Ca2MgAg3 in P-3m1 by r²SCAN -> states at the Fermi level per eV per atom of its element (Ca 3d) 0.59, states at the Fermi level per eV per atom of its element (Ag 4d) 0.027
C7H8N2O in P2_1, #4 by r²SCAN+rVV10 -> energy above hull 128 meV/atom, cohesive energy 4.94 eV/atom, density 1.41 g/cm³
Ti3NiPd3As4 in Pm by r²SCAN -> elastic constant (C44) 53.0 GPa, elastic constant (C55) 42.8 GPa, elastic constant (C66) 70.9 GPa, elastic constant (C15) -1.5 GPa, elastic constant (C25) -0.4 GPa, elastic constant (C35) 0.4 GPa
VNiRuGa in I-4m2 by r²SCAN -> mean interband ε2 from 800 to 2500 nm 42
V2NiGa in Immm, #71 by r²SCAN -> quadrupole coupling size (Ni) 14.5 MHz, highest NQR line (Ni) 8.01 MHz, field gradient Vzz (Ga) -5.57 ×10²¹ V/m², field gradient's asymmetry (Ga) 0.70, quadrupole coupling size (Ga) 23.0 MHz, highest NQR line (Ga) 12.4 MHz
BaCu2Au9 in I4_1/amd, #141 by r²SCAN -> mean Bader basin volume (Ba) 24.3 Å³, mean Bader basin volume (Cu) 11.8 Å³, mean Bader basin volume (Au) 19.9 Å³
Li7Pb2 in P-3m1, #164 by r²SCAN -> mean Bader basin volume (Li) 4.2 Å³, mean Bader basin volume (Pb) 68.4 Å³
LaY3Pt2 in Pmc2_1, #26 by r²SCAN -> electrons per atom (filled shells, Pt 5d) 8.9, band centre from the Fermi level (filled shells, Pt 5d) -3.56 eV
PbHgPaBr6 in P-31c, #163 by r²SCAN+rVV10 -> electron density of states mass 23 m_e, effective density of conduction states at 300 K 2.8e+21 per cm³, distance to the next conduction band of its spin 0.00 eV, distance to the conduction bottom of the other spin 0.36 eV, hole density of states mass 14 m_e, effective density of valence states at 300 K 1.3e+21 per cm³
MnNi6Sn in P-6m2 by r²SCAN -> interband ε2 (3 eV) 12, interband ε2 (5 eV) 8.7
KNp2Se6 in Immm, #71 by r²SCAN+rVV10 -> volume 27.9 Å³/atom; vs lab value: volume = 26.72 Å³/atom (296 K, diffraction)
MnNbCl6 in C2/c by r²SCAN+U+rVV10 -> hole mass (along [10−1]) 3.4 m_e, hole mass (along b) 10 m_e, hole mass (at 29° from the normal to the bc plane) 38 m_e
CoIr2Al4 in R-3m by r²SCAN -> sizes of spin moments (with spin-orbit coupling, Co) 0.96 μB, net spin moment (with spin-orbit coupling) 0.75 μB per formula unit
Ni8As in I4/mmm by r²SCAN -> field gradient Vzz (As) -0.78 ×10²¹ V/m², field gradient's asymmetry (As) 0.00, quadrupole coupling size (As) 5.87 MHz, highest NQR line (As) 2.94 MHz
CaNi3P2 in C2/m, #12 by r²SCAN -> elastic constant (C11) 227 GPa, elastic constant (C12) 86.9 GPa, elastic constant (C13) 93.6 GPa, elastic constant (C22) 242 GPa, elastic constant (C23) 78.1 GPa, elastic constant (C33) 205 GPa
Tl2CrO4 in Pnma, #62 by r²SCAN shifted to the HSE06 gap -> refractive index at long wavelengths 2.25, electronic permittivity 5.04, refractive index at 589 nm 2.37, birefringence at long wavelengths 0.083, birefringence at 589 nm 0.130, Abbe number 13
Y2PdAl6Si4 in R-3m by r²SCAN -> unscreened plasma energy of free electrons 3.97 eV, least unscreened plasma energy over polarisations 2.02 eV, lowest plasmon 15.71 eV, sunlight absorbed by an opaque piece 48 %, daylight through a 10 nm film 22 %, width of hyperbolic range 0.15 eV
GdNiAl2 in Cmcm, #63 by r²SCAN -> shear modulus 53.3 GPa, Young's modulus 134 GPa, Poisson ratio 0.26, density 6.22 g/cm³, hydrostatic bulk modulus 88.7 GPa, universal anisotropy index 0.76
Sc14ZrTi in Amm2, #38 by r²SCAN -> quadrupole coupling size (Ti) 10.1 MHz, highest NQR line (Ti) 1.99 MHz
Ba2Zn2Sn in Cmmm, #65 by r²SCAN -> resistivity times mean free path along worst axis 46.6 ×10⁻¹⁶ Ω m²
La4Pt in I4/m, #87 by r²SCAN -> permittivity at 633 nm (ε1) -9.9, permittivity at 633 nm (ε2) 23
ScPtIn in Pnma, #62 by r²SCAN -> resistivity times mean free path along worst axis 26.7 ×10⁻¹⁶ Ω m²
La3Cu3Zn8 in Immm, #71 by r²SCAN -> states at the Fermi level per eV per atom of its element (La 5d) 1.28, states at the Fermi level per eV per atom of its element (La 4f) 0.11, states at the Fermi level per eV per atom of its element (Cu 3d) 0.091, states at the Fermi level per eV per atom of its element (Zn 3d) 0.011
Cs3Ca2F7 in I4/mmm, #139 by r²SCAN -> shear modulus 20.0 GPa, Young's modulus 51.9 GPa, Poisson ratio 0.30, density 4.19 g/cm³, hydrostatic bulk modulus 42.9 GPa, universal anisotropy index 0.95